Calculated properties

Mg₃N₂ (#206) | r²SCAN | bulk modulus: 119 GPa
PtSeO₄ (#15) | Boltzmann equation in the hybrid HSE06 | share of the lattice thermal conductivity that is tunnelling between modes at 300 K by the Boltzmann equation in HSE06: 2.78 % | ratio of the best direction's lattice thermal conductivity to the worst's at 300 K by the Boltzmann equation in HSE06: 1.59 | lattice thermal conductivity in its worst direction at 300 K by the Boltzmann equation in HSE06: 5.83 W/(m K) | mean width of the phonons, as a share of their frequency, in HSE06 at 300 K: 1.8 % | mean lattice thermal conductivity in HSE06 at 300 K: 7.72 W/(m K)
rhombohedral SmOF | HSE06 (remark: 4f levels left out) | calculated least direct gap: 6.24 eV | calculated band gap with spin-orbit coupling: 6.22 eV
rock-salt MgS (Fm-3m) | Boltzmann equation in r²SCAN | share of the lattice thermal conductivity that is tunnelling between modes at 300 K by the Boltzmann equation in r2SCAN: 1.19 % | ratio of the best direction's lattice thermal conductivity to the worst's at 300 K by the Boltzmann equation in r2SCAN: 1.00 | lattice thermal conductivity in its worst direction at 300 K by the Boltzmann equation in r2SCAN: 17.02 W/(m K) | mean width of the phonons, as a share of their frequency, at 300 K by the Boltzmann equation in r2SCAN: 1.33 % | mean lattice thermal conductivity in r2SCAN at 300 K: 17.02 W/(m K)
BaCdSe₂ (#62) | HSE06 | calculated least direct gap: 2.07 eV
Sc₄Pt₃Al₁₆ (#123) | r²SCAN | bulk modulus: 109 GPa
Mg₆Al₇ (#166) | r²SCAN with the coupling to phonons | Sommerfeld coefficient γ in r2SCAN: 15.36 mJ/(mol K²)
HgHS (P21/c) | HSE06 | calculated band gap: 2.22 eV
beta-AgVO₃ (#8) | a photodiode's simulation (drift-diffusion, with HSE06's gap and AMSET on r²SCAN's bands) (remark: relaxed again to an a axis 11% shorter than its try's) | photodiode bandwidth: 0.15 GHz | bandwidth-efficiency product: 0.15 GHz | saturation current density: 14.0 A/cm² | quantum efficiency at 248 nm: 100 %
NaLa(CO3)2 (Pmc21) | r²SCAN+rVV10 | density: 3.97 g/cm³ | energy above competing phases: -51 meV/atom | cohesive energy: 6.14 eV/atom
Ba₂AgInO₄ (#123) | r²SCAN | bulk modulus: 88 GPa
Cr₃C₂ (#62) | r²SCAN | formation energy: 0.00 eV per atom; vs experiment: formation enthalpy -21.01 kcal/mol (orthorhombic)
La₂InSb₄ (#115) | r²SCAN+rVV10 | magnetic moment: 0.00 μB per atom
Zr8C4N3 (C2/m) | r²SCAN+rVV10 | ratio of the second-greatest to the greatest of the three principal plasma energies: 0.93 | share of sunlight that a flat surface absorbs: 49 % | transmittance of daylight through a film 10 nm thick: 37 % | plasmonic quality −ε1/ε2 at 1064 nm: 0.20 | reflectance at 1064 nm: 62 % | contrast of the reflectance between polarisations at 1064 nm: 12 points
Cs₅Bi₂Sb₂ (#12) | G0W0@r²SCAN | lifetime of electrons at 2 eV by G0W0: 2.8 fs | inelastic mean free path of electrons at 2 eV by G0W0: 0.75 nm | inelastic mean free path of electrons at 5 eV by G0W0: 0.6 nm | lifetime of holes at 2 eV by G0W0: 1.1 fs | inelastic mean free path of holes at 2 eV by G0W0: 0.1 nm
Zr₂Mo₂C₃ (#166) | r²SCAN | density: 7.64 g/cm³ | energy above competing phases: 73 meV/atom | cohesive energy: 7.05 eV/atom | states at Fermi level: 0.44 per eV per atom
ZnBe₂Se₃ (#9) | HSE06 | volume: 18.9 Å³ per atom
Zn₂SiTe₄ (#82) | HSE06 | calculated least direct gap: 1.80 eV
PtGe₂ (#58) | GGA-PBEsol | shear modulus: 58 GPa | Young's modulus: 151 GPa
double perovskite Ca₂ScSbO₆ | Boltzmann equation in the hybrid HSE06 | share of the lattice thermal conductivity that is tunnelling between modes at 300 K by the Boltzmann equation in HSE06: 8.00 % | ratio of the best direction's lattice thermal conductivity to the worst's at 300 K by the Boltzmann equation in HSE06: 1.09 | lattice thermal conductivity in its worst direction at 300 K by the Boltzmann equation in HSE06: 6.48 W/(m K) | mean width of the phonons, as a share of their frequency, at 300 K by the Boltzmann equation in HSE06: 1.90 % | mean lattice thermal conductivity in HSE06 at 300 K: 6.7 W/(m K)
Ba2ZnIn3 (Cm) | r²SCAN+rVV10 | formation energy: -0.55 eV per atom
LaAg₂Sb₂ (#129), (101) surface plane | r²SCAN+rVV10 | work function: 3.63 eV
Mg2SnSiN4 (I-42m) | r²SCAN | density: 4.33 g/cm³ | energy above competing phases: 74 meV/atom | cohesive energy: 4.67 eV/atom
Bi₄As₃Se (#6) | r²SCAN+rVV10 | density: 8.55 g/cm³ | energy above competing phases: 58 meV/atom | cohesive energy: 2.83 eV/atom | states at Fermi level: 0.36 per eV per atom
ReSi (P213) | r²SCAN | formation energy: -0.29 eV per atom; vs experiment: formation enthalpy -52.718 kJ/mol
Cr23C6-type Fe₂₃B₆ | r²SCAN | volume: 10.5 Å³ per atom; vs experiment: volume 10.74 Å³/atom (diffraction)
GaV3O9 (C2/m) | r²SCAN+U | static dielectric constant: 25.1
TmZnSn₂ (#129) | r²SCAN | density: 8.69 g/cm³ | energy above competing phases: 33 meV/atom | states at Fermi level: 0.39 per eV per atom
GaSb₃Se₆ (#11) | r²SCAN+rVV10 | shear modulus: 15 GPa | Young's modulus: 38 GPa
GaNbO₄ (#12) | DD-RSH-CAM with spin-orbit coupling | calculated band gap: 6.49 eV
Cd₂ZnSe₂S (#36) | HSE06 | volume: 25.7 Å³ per atom
Ca₄Hg₃Bi (#139) | Meep, on r²SCAN | wire-grid extinction ratio at 248 nm: 16.2 dB | wire-grid transmittance at 248 nm: 40 %